chalcopyrite ZnSnP2 in I-42d, (110) surface, 6.0 Å film
functional: PBEsol+D3
electron affinity: 5.11 eV
experimental value: ZnSnP2 (chalcopyrite, I-42d): electron affinity = 4.25 eV

KNa2AuO2 in Pnnm, #58, neutral missing O atom, 24-atom supercell, referenced to the pure elements
functional: SevenNet-l3i5 (machine-learned potential)
defect formation energy: 3.33 eV

t-hafnium dioxide
functional: revPBE
energy of formation: -3.23 eV per atom
experimental value: HfO2 (phase not stated): formation enthalpy = -271.5 kcal/mol (298 K)

Ni2GaAs in Pmn21, (100) surface, 3.5 Å film
functional: LDA
surface energy: 1.50 J/m²

HfTiGeSi3 in C2, #5, (100) slab, 8.6-Å-thick slab
functional: PBEsol
surface energy: 1.83 J/m²

Zn2Mn3O8 in P6_3mc, #186, Al-for-Zn substitution (6-fold site), 1-in-4 replacement
functional: PBEsol
lattice constant a: 5.685 Å
lattice constant c: 9.115 Å
mean distance from the doped site to its 6 nearest neighbours: 1.934 Å
change in volume per atom: -2.598 %

GaAlBAs3 in P3m1, #156, (11-20) slab, 5.8-Å-thick slab
functional: r²SCAN
surface energy: 0.61 J/m²

cadmium carbodiimide (CdCN2) in C2/m, #12
functional: PBEsol
lattice constant a: 6.123 Å
lattice constant b: 3.535 Å
lattice constant c: 5.258 Å
density: 4.827 g/cm³
mean distance to the nearest neighbour: 1.517 Å
mean distance from Cd to its 6 nearest neighbours: 2.361 Å

InGaTe2 in P63mc, sheet, 2 layers
functional: r2SCAN+D3(BJ)
remark: doubtful
electron affinity: 3.92 eV

ordered Cd0.5Zn0.5O in Cm, #8, Mn-for-Zn substitution, ε_biaxial = +3%, strain plane (10-10) in the ordered-cell basis, Mn doping level 11.1%
functional: PBEsol+U
net spin moment of the cell: 4.926 μB
largest spin moment on one atom: 4.548 μB

marcasite-type copper diselenide, (100) slab, 12.5-Å-thick slab
functional: r2SCAN+rVV10
density of states within about 0.2 eV of the Fermi level: 0.455 states/eV per atom

MgH4ZnO4 in P2/m, #10, sheet, 1-layer slab
functional: HSE06@PBE
electron affinity: 1.15 eV

WSeTe in P-3m1
functional: HSE06@PBE
calculated band gap: 1.07 eV

Ta2O5 in Pbam, As substituting for O (site 1 of 3), 1 in 20
functional: MACE-MPA-0 (machine-learned potential)
substitution energy: 5.48 eV

rock salt tantalum(IV) carbide in Fm-3m, #225, (001) slab, 9.0-Å-thick slab
functional: PBE
work function: 3.51 eV
experimental value: work function = 4.3 eV ((001) face, experiment quoted from Aizawa)

MgZnSi2O6 in I222
functional: PBE0
calculated band gap: 6.59 eV

PtNiGa2 in P4/mmm, #123
functional: revPBE
density of states within about 0.2 eV of the Fermi level: 0.455 states/eV per atom
mean Fermi velocity: 6.490 10⁵ m/s

ordered GeS0.25Se0.75 in Pm, #6
functional: r2SCAN+rVV10
energy of formation: -0.24 eV per atom

CoAl, (100) film, about 8 Å thick (on the ordered crystal's own axes), with Ge for the outermost Al
functional: LDA
remark: doubtful
work function: 4.78 eV

PdNi2 in Immm, (100) surface, 4.0 Å film
functional: BLYP
net moment: 0.63 μB per atom

TiAl3-type VPt3, (100) slab, 3.8-Å-thick slab
functional: r²SCAN
calculated band gap: 0.00 eV

SnGeSi10 in Cm, #8, neutral Ge interstitial, 36-atom supercell, referenced to the pure elements
functional: LDA
remark: doubtful: it includes the strain energy of another functional's geometry
defect formation energy: 2.84 eV

MnI2 in P-3m1, sheet, 3 layers
functional: rev-vdW-DF2
remark: not the ground state
ionization potential: 5.50 eV

magnesium hafnate (MgHfO3) in I4/mcm, #140
functional: PBEsol
mean electron mass: 0.32 electron masses

PdTaNbS6 in Cm, #8
functional: PET-OMat-S (machine-learned potential)
remark: doubtful: it includes the strain energy of another functional's geometry
energy of formation: -0.81 eV per atom

sodium yttrium tetrafluoride (NaYF4) in R-3m, #166, Ti-for-Y substitution, 1-in-4 replacement
functional: LDA
substitution energy: 3.98 eV

GeBiSb3Te7 in P3m1, #156, neutral missing Te atom (site 6 of 7), 36-atom supercell, referenced to the pure elements
functional: PET-OMAD-S (machine-learned potential)
remark: doubtful: it includes the strain energy of another functional's geometry
defect formation energy: 1.71 eV

ordered NiGe0.5Si0.5 in Pmm2, #25, (110) slab, 6.8-Å-thick slab
functional: PBEsol
work function: 4.78 eV

ordered AlP0.5As0.5 in Cm, #8, Sn-for-As substitution (site 3 of 3), 16.7% Sn substitution
functional: r²SCAN
calculated gap between filled and empty levels: 0.000 eV

SnSi5C6 in P3m1, #156, N-for-C substitution (site 1 of 6), 5.56% N substitution
functional: PBE
calculated widest gap near the Fermi level: 0.993 eV
calculated gap between filled and empty levels: 0.000 eV

WSSe in Imm2, #44, sheet, 1-layer slab
functional: MACE-MPA-0+D3(BJ) (machine-learned potential)
cleavage energy: 0.54 J/m²

vaesite (nickel disulphide), Pt-for-Ni substitution, 1-in-8 replacement
functional: PBEsol
density of states within about 0.4 eV of the Fermi level: 0.696 states/eV per atom
net spin moment of the cell: 0.003 μB
largest spin moment on one atom: 0.056 μB